{"formula": "VTaO5", "sg": "No. 10", "xc": "DFT (r2SCAN)", "atomic volume [Å³/atom]": 11.4, "observed": "VTaO5 (Pnma): volume = 16.19 Å³/atom (diffraction)"}
{"formula": "ordered HfS0.25Se1.5Te0.25", "sg": "No. 6", "case": "biaxial ε_∥ = -1.2%, (001) plane", "xc": "PBE+D3(BJ)", "total energy per atom referenced to zero strain [meV per atom]": 3.019, "avg. in-plane stress (+ = tension) [GPa]": -1.619}
{"formula": "ZrHf3O8", "sg": "Cmmm", "xc": "DFT-LDA", "effective mass of electrons [mₑ]": 0.83}
{"formula": "V2CoSe4", "sg": "No. 12", "case": "uniaxial strain ∥ [100]: +2%", "xc": "DFT (PBEsol)", "atomic volume [Å³/atom]": 16.3}
{"formula": "RuMoWO9", "sg": "No. 99", "xc": "DFT (PBE)", "density of states within about 0.4 eV of the Fermi energy [states/eV per atom]": 0.301}
{"formula": "WZr2Hf2C5", "sg": "No. 166", "case": "biaxial ε_∥ = +1%, (0001) plane", "xc": "DFT (PBEsol)", "relative change in the (0001) interplanar spacing [%]": -0.652}
{"formula": "Ge9Sn2Si", "sg": "No. 8", "case": "uniaxial strain ∥ [001]: -0.75%", "xc": "GFN1-xTB (tight binding)", "total energy per atom referenced to zero strain [meV per atom]": 0.415, "uniaxial stress (+ tensile, − compressive) [GPa]": -0.623}
{"formula": "ordered ZnS0.5Se0.5", "sg": "No. 38", "xc": "rev-vdW-DF2", "density of states within about 0.2 eV of the Fermi energy [states/eV per atom]": 0.149, "mean Fermi velocity ⟨v_F⟩ [10⁵ m/s]": 3.569}
{"formula": "Ti2AlLiO6", "sg": "No. 25", "case": "at p = 3 GPa", "xc": "DFT (r2SCAN)", "remark": "doubtful", "effective mass of electrons [mₑ]": 2.33}
{"formula": "CoIrSi4", "sg": "No. 166", "case": "at p = 16 GPa", "xc": "DFT (PBEsol)", "calculated energy gap [eV]": 0.00}
{"formula": "HfVCN", "sg": "No. 123", "xc": "SevenNet-l3i5 (machine-learned potential)", "ΔE_f [eV atom⁻¹]": -0.86}
{"formula": "W2C", "sg": "P-31m", "xc": "DFT (PBE)", "cell parameter a [Å]": 5.253, "lattice parameter c [Å]": 4.768, "theoretical density [g/cm3]": 16.60, "nearest-neighbor distance averaged over all atoms [Å]": 2.112, "observed": "a = 5.185, c = 4.723 Å (ε-Fe2N type, powder, sintered at 1920 K, composition about WC0.43-0.45, neutron diffraction); W2C (hexagonal): density = 17.34 g/cm³ (theoretical density)"}